AlB₃P₄ (Imm2)
functional: rev-vdW-DF2
remark: doubtful
density of states within about 0.2 eV of the Fermi level: 0.045 states/eV per atom

awaruite (Ni₃Fe)
functional: PBE
net magnetic moment: 1.2 μB per atom
lab value: saturation moment per atom = 1.183 μB (magnetic induction)

rutile SnO₂, +2.4% biaxial strain in the (110) plane, other dimensions held
functional: PBE
energy relative to the unstrained cell: 19.75 meV/atom
mean in-plane stress, positive in tension: 10.21 GPa

IrCo₂RuSi₄ (Pm)
functional: PBEsol
density of states within about 0.2 eV of the Fermi level: 0.370 states/eV per atom

BaAl₄ (I4/mmm), +4.5% biaxial strain in the (001) plane, other dimensions held
functional: r2SCAN
density of states within about 0.2 eV of the Fermi level: 0.299 states/eV per atom
energy relative to the unstrained cell: 32.02 meV/atom
mean in-plane stress, positive in tension: 4.383 GPa

CaCNSb (R3m), at 0.5 GPa
functional: MACE-MPA-0 (machine-learned potential)
remark: without LO-TO splitting
highest zone-center phonon frequency: 1775 cm⁻¹

ordered W₀.₂₅Mo₀.₇₅S₃, two-dimensional (2D) nanosheet
functional: HSE06
remark: doubtful: this k-mesh is coarse for a metal
work function: 5.5 eV

GaAl2 (I4/mmm), at 7.5 GPa
functional: PET-OMAD-S (machine-learned potential)
volume: 15 Å³ per atom

Hg₄SeTe₂S (Aem2)
functional: PET-OMAD-S+D3(BJ) (machine-learned potential)
volume: 29 Å³ per atom

Mg₂SnSiO₆ (Cm)
functional: HSE03
calculated band gap: 3.7 eV

InBN₂ (R3m)
functional: HSE06@PBE
calculated band gap: 1.8 eV

BaTiTe2H2 (Pmm2), +2.25% biaxial strain in the (100) plane, other dimensions held
functional: SevenNet-0 (machine-learned potential)
energy relative to the unstrained cell: 7.748 meV/atom
mean in-plane stress, positive in tension: 2.538 GPa

SrZrO2Se (P4/mmm)
functional: r2SCANh
calculated smallest direct gap: 3.382 eV

GaAlB2P4 (Pmm2)
functional: PBEsol
density of states within about 0.2 eV of the Fermi level: 0.289 states/eV per atom

CoNi₂B₃ (C2/m), at 3 GPa
functional: WC
calculated band gap: 0.0 eV

TiHfCN (R3m)
functional: PBE
density of states within about 0.2 eV of the Fermi level: 0.297 states/eV per atom
mean Fermi velocity: 6.676 10⁵ m/s

NdMn2Si2 (I4/mmm)
functional: MACE-MPA-0 (machine-learned potential)
volume: 17 Å³ per atom
lab value: volume = 16.98 Å³/atom (diffraction)

wurtzite CdS, +3% uniaxial strain along [11-20], other dimensions held
functional: MACE-MPA-0+D3(BJ) (machine-learned potential)
energy relative to the unstrained cell: 4.981 meV/atom
uniaxial stress, positive in tension: 2.087 GPa

MnFeNi₂ (Pmmm)
functional: MEAM (force field)
volume: 12 Å³ per atom

Sr2ZrTiO6 (P4/mmm)
functional: PBE
volume: 13 Å³ per atom

CrSn₂ (P6₄22)
functional: r2SCAN
remark: not the ground state
density of states at the Fermi level: 0.600 states/eV per atom
largest spin moment on one atom: 3.767 μB

SrCu₂P₂O₆ (I4/mcm)
functional: PBE
formation energy: -1.3 eV per atom

La2AgGe3Si3 (Amm2)
functional: SevenNet-0 (machine-learned potential)
remark: without LO-TO splitting
highest zone-center phonon frequency: 351 cm⁻¹

L12 LaPd3 (Pm-3m)
functional: PET-MAD-S 1.6 (machine-learned potential)
bulk modulus: 105 GPa